Simulation summary

[r²SCAN] InGa3P2Sb2 (Cmm2, orthorhombic), uniaxial [100] strain of +1.5%: volume = 25.9 Å³ per atom
[PBEsol+DMFT] CrMn2Co (Fm-3m, cubic), +2.4% isotropic strain within the (110) plane: largest lasting moment of a d shell in the paramagnet = 1.854 μB, largest instantaneous moment of a d shell = 2.655 μB, mass enhancement of the quasiparticles = 3.338
[GGA-PBEsol] Ba2VO3 (C2/m) (remark: doubtful: the gap is so narrow that the bands may be crossed or inverted): computed band gap = 0.02 eV
[MACE-MPA-0+D3(BJ) (machine-learned potential)] HfS5 (Cmcm, orthorhombic): formation energy = -0.80 eV per atom
[GGA-PBEsol] ZrSn3Se8, 2D sheet: work function = 5.81 eV
[LDA] Ba6SnO8 (Fm-3m): computed smallest direct gap = 1.580 eV
[PET-MAD-S 1.6 (machine-learned potential)] beta-MoB: volume = 10.3 Å³ per atom [measured: MoB (I41/amd): volume 10.23 Å³/atom (diffraction)]
[SevenNet-l3i5 (machine-learned potential)] Ge5Si4C (Imm2), -0.5% biaxial strain in the (001) plane: energy relative to the unstrained cell = 0.311 meV/atom, mean in-plane stress, positive in tension = -0.499 GPa
[GGA-PBEsol] Sr3Fe2O4Br2 (I4/mmm, tetragonal): transverse speed of sound in a polycrystal = 2.398 km/s, elastic Debye temperature = 305.6 K
[PET-OMAD-S (machine-learned potential)] 33R-SiC (R3m), +2.4% biaxial strain in the (10-10) plane: volume = 10.8 Å³ per atom [measured: unstrained SiC (P3m1): volume 10.34 Å³/atom (diffraction)]
[HSE06+D3] ZnSe (R-3m, rhombohedral): volume = 25.2 Å³ per atom [measured: ZnSe (F-43m): volume 22.55 Å³/atom (diffraction)]
[TASK] BaAl2HfO6 (R-3, rhombohedral): onset of strong absorption (10 per μm) = 7.209 eV, reflectance at 589 nm = 6.305 %, refractive index at 589 nm = 1.671, extinction coefficient at 589 nm = 0.000, refractive index at 193 nm = 1.923, extinction coefficient at 193 nm = 0.000
[r²SCAN] RuAsS (P21, monoclinic): density = 7.067 g/cm³, mean distance to the nearest neighbour = 2.341 Å, lattice constant a = 5.936 Å, lattice constant b = 5.922 Å, lattice constant c = 6.013 Å, β of the conventional cell = 112.3 ° [measured: RuAsS (ruarsite, P21/c): density 7.08 g/cm³]
[LDA] SrOs2O6 (P63/mcm, hexagonal): volume = 13.3 Å³ per atom
[r²SCAN] TaCoCu2Al4 (P4/mmm): net magnetic moment = 0.21 μB per atom
[SCAN] Mo4Co3Ir (Pmm2, orthorhombic) (remark: doubtful: it includes the strain energy of another functional's geometry): formation energy = 0.02 eV per atom
[HSE] chalcopyrite CuInS2 (I-42d), +1% uniaxial strain along [100]: computed smallest direct gap = 1.196 eV [measured: unstrained CuInS2 (chalcopyrite, I-42d): band gap 1.53 eV (300 K)]
[HSE] Al7PSb6 (I-4m2, tetragonal): formation energy = -0.31 eV per atom
[PBEsol+DMFT] Mn3Sn (P63/mmc): largest lasting moment of a d shell in the paramagnet = 2.025 μB, largest instantaneous moment of a d shell = 2.692 μB
[r²SCAN] Li2CdSiS3Te (Cm, monoclinic): mean electron effective mass = 0.26 electron masses
[LDA] Ca2Ni3As (R-3m, rhombohedral): density of states within about 0.2 eV of the Fermi level = 0.558 states/eV per atom
[mBEEF] CsNa2As (R-3m): formation energy = -0.45 eV per atom
[HSE] Sr2STe (P4/nmm, tetragonal): volume = 36.7 Å³ per atom
[LDA] alpha-NiS (P63/mmc), -1.5% biaxial strain in the (0001) plane: computed band gap = 0.00 eV [measured: unstrained NiS (hexagonal NiAs-type, low-temperature phase, P63/mmc): band gap 0.15 eV (single crystal, optical reflectivity)]
[HSE06+D3(BJ)] W2MoS2Se4 (P3m1): computed band gap = 1.13 eV
[HSE] Mg5S4Te (I-4): computed band gap = 3.86 eV
[GGA-PBEsol] SiO2 (P6322, hexagonal), -2.4% strain along [0001], no Poisson relaxation: hole mass (harmonic mean over directions) = 1.633 m_e, energy relative to the unstrained cell = 7.216 meV/atom, uniaxial stress, positive in tension = -5.691 GPa
[HSE06+D3(BJ)] SnS2 (R-3m), at 2 GPa: computed smallest direct gap = 2.476 eV [measured: SnS2 (CdI2 type, P-3m1) at ambient pressure: smallest direct gap 2.88 eV (single crystal, forbidden direct transitions, optical absorption)]
[MACE-MPA-0 (machine-learned potential)] Sr2PbO4 (P21/c, monoclinic): bulk modulus = 62 GPa
[HSE12s] Na2AgAuSe2 (P-6m2, hexagonal): computed band gap = 0.00 eV
[GGA-PBEsol] Cr3Al2Ga2 (Cmmm, orthorhombic): density = 6.103 g/cm³, mean distance to the nearest neighbour = 2.553 Å, lattice constant a = 3.821 Å, lattice constant b = 18.45 Å, lattice constant c = 2.697 Å, mean distance from the Ga site to its 2 nearest neighbours = 2.450 Å
[SCAN] VWSiC3 (P3m1): volume = 11.4 Å³ per atom